When PtCo3Ni (space group R3m) is calculated with EAM (force field), the Hill-averaged shear modulus GH is 57.69 GPa, the VRH Young's modulus is 156.5 GPa, the second-order elastic constant C11 is 277.9 GPa, the second-order elastic constant C12 is 144.7 GPa, the second-order elastic constant C13 is 123.9 GPa and the second-order elastic constant C33 is 294.9 GPa.
We ran PBEsol on CsO2Cl (space group Cmcm, No. 63) ((100) biaxial strain, ε = -3%) and found that its cell volume per atom is 22.1 Å3/atom.
When the Ni-Ag-In compound NiAg8In5 (space group Amm2, No. 38) is calculated with r2SCAN, the unit-cell edge length a is 4.603 Å, the lattice constant b is 3.110 Å, the length of lattice vector c is 36.34 Å, the ρ is 9.547 g/cm^3 and the average nearest-neighbor distance is 2.856 Å.
We ran HSE06+D3 on C5H5FIN (space group P21/m, No. 11) and found that its theoretical VBM–CBM gap is 3.05 eV.
We ran SevenNet-0 (machine-learned potential) on Ir3RuS8 (space group R-3) and found that its second-order elastic constant C44 is 18.71 GPa, its Hill-averaged Poisson ratio is 0.428, its polycrystalline longitudinal sound velocity is 4.475 km s⁻¹, its aggregate shear-wave velocity VS is 1.584 km s⁻¹ and its Debye temperature (elastic) is 214.6 K.
We ran LAK on NiBaTe2O8 (space group R-3, No. 148) and found that its electron effective mass m* is 0.45 m_0.
We ran RPA@r2SCAN on the vanadium indium nitride V2InN (space group R3m, No. 160) and found that its heat of formation is -0.61 eV per atom.
We ran r2SCAN on ordered CuCo2Sn0.75Si0.25 (space group R-3m, No. 166) (under 8 GPa) and found that its density of electronic states g(E) within roughly 0.4 eV on either side of the Fermi level is 0.891 states/eV per atom, its spin polarization near the Fermi level is -48.84 % and its largest atomic spin magnetic moment is 1.028 μ_B.
We ran optB88-vdW on Ba2ZnAl (space group Imm2) (-2.25% biaxial strain in the (100) plane, other dimensions held) (remark: doubtful: the k-mesh, or the interpolation on it, may be too coarse) and found that its density of electronic states g(E) within roughly 0.2 eV on either side of the Fermi level is 0.768 states/eV per atom, its mean carrier speed at the Fermi energy is 3.629 10⁵ m/s and its E_strained − E_unstrained is 7.731 meV/atom.
We ran PET-OMat-S (machine-learned potential) on Fe2Cu2TeO6 (space group C2/m, No. 12) (remark: without LO-TO splitting) and found that its highest Γ-point phonon frequency is 492 cm^-1.
We ran PBEsol on the titanium iron nitride Ti2FeN (space group R-3m, No. 166) and found that its lowest optical-branch frequency at the BZ center (negative for an imaginary mode) is 131.9 cm^-1.
When the Fe-Cd-Sn compound FeCdSn5 (space group Ama2, No. 40) is calculated with optPBE-vdW, the cell volume per atom is 25.1 Å3/atom.
We ran LDA on Al3BN2Sb2 (space group Pm, No. 6) (constrained to the Ga3BN2Sb2 lattice) and found that its density of electronic states g(E) within roughly 0.2 eV on either side of the Fermi level is 0.239 states/eV per atom.
When Cs3NbO4 (space group Imm2) (+1.5% biaxial strain in the (001) plane) is calculated with PET-OMAD-S (machine-learned potential), the E_strained − E_unstrained is 1.488 meV/atom and the average in-plane stress (tensile positive) is 0.605 GPa.
In experiments on AgInSe2 (I-42d), the formation enthalpy is -241.8 kJ/mol. We ran MACE-MPA-0 (machine-learned potential) on AgInSe2 (space group R-3m) and found that its heat of formation is -0.35 eV per atom.
When the Ir-Cu-Al compound IrCu2Al3 (space group P-3m1, No. 164) is calculated with vdW-DF-C09, the density of electronic states g(E) within roughly 0.2 eV on either side of the Fermi level is 0.264 states/eV per atom.
We ran r2SCAN on ordered CaPbSb0.5P0.5As (space group P1, No. 1) and found that its electron effective mass m* is 1.05 m_0.
We ran r2SCAN on MnCo3Pt2Ni2 (space group P-4m2) (at 12 GPa) and found that its total magnetic moment per atom is 1.42 μB/atom.
When the Au-Cu-Sn compound Au2CuSn4 (space group C2/m, No. 12) (under 0.5 GPa) is calculated with WC, the density of electronic states g(E) within roughly 0.2 eV on either side of the Fermi level is 0.334 states/eV per atom.
In the lab, Sc5Sn3 (P63/mcm) shows a volume of 22.85 Å³/atom (diffraction). We ran PBEsol on the Sc-Sn compound Sc5Sn3 (space group P63/mcm, No. 193) and found that its cell volume per atom is 22.7 Å3/atom.
We ran WC on AuSn2Bi (space group R-3m) and found that its theoretical VBM–CBM gap is 0.00 eV.
When the strontium lead tungsten oxide SrPbW2O8 (space group I-4, No. 82) is calculated with PET-MAD-S 1.6 (machine-learned potential), the Hill-averaged shear modulus GH is 28.49 GPa, the VRH Young's modulus is 75.81 GPa, the second-order elastic constant C11 is 115.1 GPa, the second-order elastic constant C12 is 68.97 GPa, the second-order elastic constant C13 is 50.74 GPa and the second-order elastic constant C33 is 104.0 GPa.
When the Ta-Nb-Co compound TaNb6Co6 (space group R-3m, No. 166) ((10-10) biaxial strain, ε = +1.5%) is calculated with r2SCAN, the density of electronic states g(E) within roughly 0.4 eV on either side of the Fermi level is 1.047 states/eV per atom, the E_strained − E_unstrained is 8.089 meV/atom and the average in-plane stress (tensile positive) is 6.139 GPa.
When the Ni-Ag compound Ni4Ag5 (space group I4/mmm, No. 139) is calculated with EAM (force field), the Hill-averaged shear modulus GH is 37.21 GPa, the VRH Young's modulus is 100.9 GPa, the second-order elastic constant C11 is 174.4 GPa, the second-order elastic constant C12 is 70.66 GPa, the second-order elastic constant C13 is 104.3 GPa and the second-order elastic constant C33 is 144.1 GPa.
We ran PBEsol on the lithium silver iodide Li3AgI4 (space group Amm2, No. 38) and found that its ΔE relative to the I-42m configuration is -0.161 meV/atom.
We ran HSE06 on the lead magnesium mercury telluride Pb3MgHg2Te6 (space group Cmmm, No. 65) (under 8 GPa) and found that its density of electronic states g(E) within roughly 0.4 eV on either side of the Fermi level is 0.211 states/eV per atom.
When PbHgCu2SeTe3 (space group Cm, No. 8) is calculated with SevenNet-0 (machine-learned potential), the heat of formation is -0.18 eV per atom.
We ran r2SCAN+D3(BJ) on C10H16N4O4 (space group P21/c) and found that its lowest optical-branch frequency at the BZ center (negative for an imaginary mode) is 22.68 cm^-1.
We ran M06-SX on In4NSb3 (space group P3m1) and found that its theoretical VBM–CBM gap is 0.00 eV.
We ran r2SCAN+rVV10 on B2PAs (space group I-42d, No. 122) (+0.8% [001] uniaxial strain) and found that its hole effective mass mh* harmonically averaged over directions is 0.254 m_0, its E_strained − E_unstrained is 0.718 meV/atom and its uniaxial stress (+ tensile, − compressive) is 2.396 GPa.
We ran PBEsol on Co3PdGeSi3 (space group R3, No. 146) (under 20 GPa) and found that its density of electronic states g(E) within roughly 0.2 eV on either side of the Fermi level is 0.411 states/eV per atom.
When paramontroseite VO2 (space group Pnma) (-1% uniaxial strain along [001]) is calculated with r2SCAN, the total magnetic moment per atom is 0.33 μB/atom.